Simulation summary

- LiPSe2 (Cc, #9), +2.4% biaxial strain in the (100) plane: PET-OMAD-S (machine-learned potential) volume per atom 21 Å3/atom
- TaNbSe5 (Pmm2): DFT-PBE electron effective mass m* 1.07 m0
- SrCaO2 (R-3m): DFT (LDA) softest optical mode frequency at q = 0 (negative if unstable) 146.4 cm-1, one-third of the trace of the high-frequency dielectric tensor 3.915, mean long-wavelength refractive index 1.979, birefringence (n_e − n_o) 0.002
- ScSn2BiO6 (Imm2, #44), at 4 GPa: DFT-PBE electron effective mass m* 0.69 m0
- Hf4CN2 (I-4m2, #119), -0.75% uniaxial strain along [110]: WC N(E) within ~0.2 eV of E_F 0.569 states/eV per atom
- MoRh3 (Pm-3m): PBEsol+SOC calculated energy gap 0.0 eV
- Cs2Sr2Cl3Br3 (P-4m2): DFT-PBEsol crystal density 3.406 g/cc, mean nearest-neighbour (NN) spacing 3.094 Å, length of lattice vector a 5.770 Å, c-axis lattice parameter 11.52 Å, average Sr-site bond length (6 nearest neighbors) 2.884 Å
- ZrNbSiGe (Pmm2): PET-OMat-S (machine-learned potential) formation energy -0.4 eV atom⁻¹
- Lu2Bi2AsCl (P3m1, #156), at 4 GPa: r2SCAN+D3(BJ) volume strain ε_V -8.662 %
- tetragonal lanthanum orthovanadate: DFT-r2SCAN volume per atom 15 Å3/atom; vs lab value: LaVO4 (P21/c): volume 13.90 Å³/atom (293 K, diffraction)
- KSrCO3F (P-6m2, #187), on the lattice of KCaCO3F: vdW-DF-cx (remark: doubtful) hole conductivity effective mass (directional harmonic mean) 1.757 m0
- ordered HfSn0.5Si0.5O4 (I-4m2, #119): DFT (LDA) electron effective mass m* 0.57 m0
- Ba4Ca3Mg13Ni4 (P4/m, #83): DFT-PBE length of lattice vector a 11.81 Å, c-axis lattice parameter 4.883 Å
- ordered Ge0.375Si0.625 (Amm2, #38), -2.4% uniaxial strain along [010], other dimensions held: DFT-r2SCAN softest optical mode frequency at q = 0 (negative if unstable) 78.27 cm-1
- RuCo (Pm, #6), +0.75% biaxial strain in the (001) plane: DFT (LDA) net magnetic moment μ 0.3 μ_B/atom
- CsKTeCl6 (F-43m, #216), +2% uniaxial strain along [110]: DFT-PBE strain-induced change in total energy 0.066 meV per atom, σ (uniaxial, tension positive) 0.225 GPa
- Fe2Sn (Cmmm, #65): PET-OMat-S (machine-learned potential) (remark: doubtful: it relaxed to a cell whose proportions differ from the given one's by over 8%) ω_max(Γ) of the simulation cell 260.3 cm-1
- Y2GaVO7 (Cm, #8): DFT-PBEsol (remark: doubtful) hole conductivity effective mass (directional harmonic mean) 3.903 m0
- Li2Zn3Te4 (P-43m, #215), -0.8% biaxial strain in the (111) plane: PBE0@PBE calculated energy gap 3.0 eV
- Li5TaSe5 (C2/m, #12): MACE-MPA-0 (machine-learned potential) (remark: without LO-TO splitting) highest optical phonon frequency at Γ 352 cm-1
- LaI3 (P63/m): DFT-PBEsol calculated energy gap 2.3 eV; vs lab value: LaI3 (Cmcm): band gap 3.3 eV
- ordered In0.5Al1.5O3 (R3, #146): DFT-PBE length of lattice vector a 5.005 Å, c-axis lattice parameter 13.46 Å, crystal density 4.976 g/cc, mean nearest-neighbour (NN) spacing 1.912 Å
- InGaAlP3 (P3m1, #156): GFN1-xTB (tight binding) (remark: without LO-TO splitting) highest optical phonon frequency at Γ 388 cm-1
- Fe3Co3O8 (R-3m): SevenNet-0 (machine-learned potential) bulk modulus K 56 GPa